First-principles data

Nb₂CN (R3̄m) (+0.5% (101̄0) biaxial strain) was studied in DFT (PBE), where its density of states within about 0.2 eV of the Fermi energy equals 0.314 states/eV per atom and its average Fermi velocity equals 7.357 10⁵ m/s.
Within MACE-MPA-0 (machine-learned potential), ordered Mg₀.₅Zn₀.₅O (Ima2) is found to have an energy difference ΔE with respect to the P4̄m2 ordered configuration of 1.850 meV atom⁻¹.
Within PET-MAD-S 1.6 (machine-learned potential), Ge₄WZrO₈ (P2/m) is found to have a mean atomic volume of 14.4 Å3/atom.
CuAu-ordered GaP₀.₅As₀.₅ was studied in DFT (PBEsol), where its cell length a equals 3.921 Å, its length of lattice vector c equals 5.550 Å, its crystallographic density D_x equals 4.774 g/cm3 and its average distance from each atom to its closest neighbor equals 2.388 Å.
Within DFT (PBEsol), Nb₅B₆ (Cmmm) is found to have an E_f of -0.85 eV atom⁻¹.
Within MACE-MPA-0 (machine-learned potential), Y₂Al₃BN₆ (P3m1) is found to have a mean atomic volume of 12.5 Å3/atom.
Within DFT (PBE), Cs₂LiLaCl₆ (cesium lithium lanthanum chloride) (P4/mmm) (-1% (001) biaxial strain) is found to have a mean atomic volume of 31.9 Å3/atom.
Within MACE-MPA-0 (machine-learned potential), TiAs (Fm-3m) is found to have a longitudinal acoustic velocity (polycrystalline average) of 5.878 km s⁻¹, a polycrystalline transverse sound velocity of 3.450 km s⁻¹ and a Debye temperature from elastic wave velocities of 443.4 K.
Within vdW-DF, RbK₂Mn₂F₇ (I4/mmm) (+1.5% biaxial strain in (001), no Poisson relaxation) (remark: not the ground state) is found to have a m_e* of 3.14 m_e.
ordered WS₁.₂₅Se₀.₇₅ (Cm) (+2% (100) biaxial strain) was studied in PBE+D3(BJ), where its cell length a equals 25.24 Å, its lattice parameter b equals 3.264 Å, its length of lattice vector c equals 5.651 Å, its crystallographic density D_x equals 8.289 g/cm3, its average distance from each atom to its closest neighbor equals 2.452 Å and its minimum first-shell coordination distance d_min of W equals 2.419 Å.
Within rSCAN, simple cubic elemental antimony is found to have an average Fermi velocity of 16.10 10⁵ m/s.
La2Au4AgSn (R-3m) was studied in DFT (PBEsol), where its density of states within about 0.2 eV of the Fermi energy equals 0.395 states/eV per atom.
B2 RhAl (Pm-3m) was studied in LDA (VWN), where its density of states within about 0.2 eV of the Fermi energy equals 0.273 states/eV per atom and its average Fermi velocity equals 5.667 10⁵ m/s.
Within DFT (PBE), RuVO₄ (P2₁/c) (keeping the RuNbO₄ lattice) is found to have a magnetization M of 0.18 Bohr magnetons per atom.
Within DFT (r2SCAN), YAl₂N₃ (Cmcm) is found to have a mean atomic volume of 10.8 Å3/atom.
Within LDA (VWN), InScO₃ (P6₃/mmc) is found to have a calculated band-gap energy of 2.34 eV.
Within PBE+D3, In₂Al₅P₂As₅ (R3m) is found to have a hole effective mass (harmonic mean over directions) of 0.215 m_e.
Within GFN1-xTB (tight binding), Si3C (P-4m2) (+3.6% biaxial strain in the (001) plane, other dimensions held) (remark: without LO-TO splitting) is found to have a highest-frequency Γ mode without LO–TO splitting of 486 cm⁻¹.
NbTi3O8 (C2/m) (-2% biaxial strain in the (001) plane) was studied in DFT (PBEsol), where its cell length a equals 9.125 Å, its lattice parameter b equals 5.811 Å, its length of lattice vector c equals 4.772 Å, its crystallographic density D_x equals 4.784 g/cm3, its average distance from each atom to its closest neighbor equals 1.953 Å and its minimum first-shell coordination distance d_min of Ti equals 1.945 Å.
TaWCN (P3m1) was studied in PET-OMat-S (machine-learned potential), where its elastic constant C44 equals 203.0 GPa.
NaCl-type calcium monotelluride was studied in DFT (PBE), where its mean atomic volume equals 32.8 Å3/atom. Experiment gives it a volume of 31.93 Å³/atom (diffraction).
NiAl₅ (P4/mmm) was studied in MACE-MPA-0 (machine-learned potential) (remark: without LO-TO splitting), where its highest-frequency Γ mode without LO–TO splitting equals 280 cm⁻¹.
ferroelectric LN (+1.5% biaxial strain in (0001), no Poisson relaxation) was studied in RPBE, where its hole effective mass (harmonic mean over directions) equals 2.362 m_e, its E(ε) − E(0) equals 2.707 meV atom⁻¹ and its mean in-plane stress σ_∥ (positive = tensile) equals 2.846 GPa.
Within DFT (PBEsol), K₂AgF₃ (P3̄m1) is found to have a calculated direct band gap of 2.001 eV.